First-principles data

hexagonal BaGeSb [#187] (lattice fixed to that of BaGeAs) was studied in HSE03, where its computed E_g equals 0.0 eV.
Within HSE06, stannite-type Cu2HgGeS4 (-1.5% strain applied along the [110] axis) is found to have a computed E_g of 1.2 eV. In experiments on unstrained Cu2HgGeS4 (high-temperature orthorhombic, Pmn21), the band gap is 1.6 eV.
trigonal LiZrSe2 [#164] was studied in AM05+SOC, where its computed E_g equals 0.0 eV.
tetragonal NbPtAl2 [#123] (uniaxial ε_[001] = +1.5%, ε_⊥ = 0) was studied in HISS, where its computed E_g equals 0.0 eV.
Within HSE06, trigonal In2Ga2PSb3 [#156] is found to have a computed E_g of 0.0 eV.
CdPbF6 [R-3] (on the lattice of ZnPbF6) was studied in HSE12s, where its computed E_g equals 4.8 eV.
trigonal Ge2ZnS2Te [#156] was studied in HSE06, where its computed E_g equals 0.0 eV.
Within HISS+SOC, rhombohedral ZrTe2 [#166] is found to have a computed E_g of 0.0 eV.
GeSi2 [I-4m2] (+2.4% uniaxial strain along [001], other dimensions held) was studied in PBE0, where its computed E_g equals 1.7 eV.
Within r2SCAN, tetragonal Mg4NbS5 [#87] is found to have a computed E_g of 0.0 eV.
Within HSE06, cubic Tl3TaS4 [#217] is found to have a computed E_g of 3.3 eV. When it is measured, the band gap is 2.7 eV (optical absorption edge).
Sn3Si6C [Imm2] (at 4 GPa) was studied in HSE03, where its computed E_g equals 0.0 eV.
Within evGW0@r2SCAN, orthorhombic SbF3 [#40] (P = 1.5 GPa) (remark: doubtful: the step to a band edge, which was taken from another method's bands, may not hold here) is found to have a computed E_g of 7.3 eV. Measurements on SbF3 (Ama2) at ambient pressure find an optical gap of 4.3 eV (UV-vis-NIR absorption edge).
rhombohedral In2Ga3NAs4 [#160] (+3% (0001) biaxial strain) was studied in SOGGA, where its computed E_g equals 0.0 eV.
monoclinic Mg2SnGeO6 [#12] was studied in PBEsol, where its computed E_g equals 2.3 eV.
tetragonal KGaSnS4 [#82] (+1.5% (001) biaxial strain) was studied in CAM-B3LYP, where its computed E_g equals 6.1 eV. In the lab, unstrained KGaSnS4 (cubic, Pa-3) shows a band gap of 2.1 eV.
Cu2SiS3 [Imm2] was studied in HSE12s, where its computed E_g equals 1.2 eV. Measurements on Cu2SiS3 (phase not stated) find a band gap of 2.56 eV.
rhombohedral CdZrN2 [#166] was studied in HSE06, where its computed E_g equals 2.7 eV.
chalcopyrite CuGaS2 (-3% strain applied along the [110] axis) was studied in HISS+SOC, where its computed E_g equals 2.9 eV. Experimentally, unstrained CuGaS2 (chalcopyrite, I-42d) has a band gap of 2.43 eV (direct).
rhombohedral AlBNAs [#160] (-2% (11-20) biaxial strain) was studied in HSE06, where its computed E_g equals 0.9 eV.
ecandrewsite (ZnTiO3) was studied in GW (G₀W₀@r2SCAN), where its computed E_g equals 5.0 eV. In the lab, it shows a band gap of 3.1 eV.
Within HSE06, SrO2 [C2/c] (-0.75% biaxial strain in the (001) plane) is found to have a computed E_g of 5.0 eV.
Within LAK, NbPd4 [I4/m] is found to have a computed E_g of 0.0 eV.
Within M06-SX, Pb3Zr2SnO9 [P3m1] is found to have a computed E_g of 4.5 eV.
Within HSE06, tetragonal GaAl4Sb5 [#119] is found to have a computed E_g of 1.5 eV. When Al0.8Ga0.2Sb (alloy, F-43m) is measured, the band gap is 1.49 eV (300 K, cast ingot, p-type 8.6e17 to 2.8e18 cm-3, optical).
Within GW (G₀W₀@r2SCAN), rhombohedral MgSnF6 [#148] is found to have a computed E_g of 10.1 eV.
Within HSE06, rhombohedral SrAg2Ga [#166] (uniaxial ε_[1-100] = +1.6%, ε_⊥ = 0) is found to have a computed E_g of 0.0 eV.
Cd2HgZnSe3S [Pmm2] (+2.4% biaxial strain in the (001) plane, other dimensions held) was studied in SCAN+rVV10 (remark: doubtful: the cell isn't fully relaxed), where its computed E_g equals 0.4 eV.
Within r2SCANh, cubic AlP (+1% (110) biaxial strain) is found to have a computed E_g of 2.3 eV. Experimentally, unstrained AlP (F-43m) has a band gap of 2.45 eV (300 K, indirect absorption edge).
Within LDA (VWN), rhombohedral W2Co3Cu [#166] is found to have a computed E_g of 0.0 eV.
Within LDA, trigonal InAl3N3Sb [#156] is found to have a computed E_g of 0.0 eV.
Within HISS, FrRuF6 [R-3] is found to have a computed E_g of 5.0 eV.